First-principles data

Within r²SCAN, Cu₂ZnTiS₄ [I4̄] is found to have a magnetic moment per atom of 0.00 μ_B/atom.
FeScO₃ [R3m] was studied in HSE06, where its magnetic moment per atom equals 0.00 μ_B/atom.
Within GGA-PBE, cubic K₂SiF₆ [Fm3̄m] is found to have a cell volume per atom of 15.8 Å³ per atom. Measurements on it find a volume of 14.99 Å³/atom (diffraction).
GdPd₃Si₂ [Imma] was studied in r²SCAN, where its heat of formation equals -0.82 eV/atom.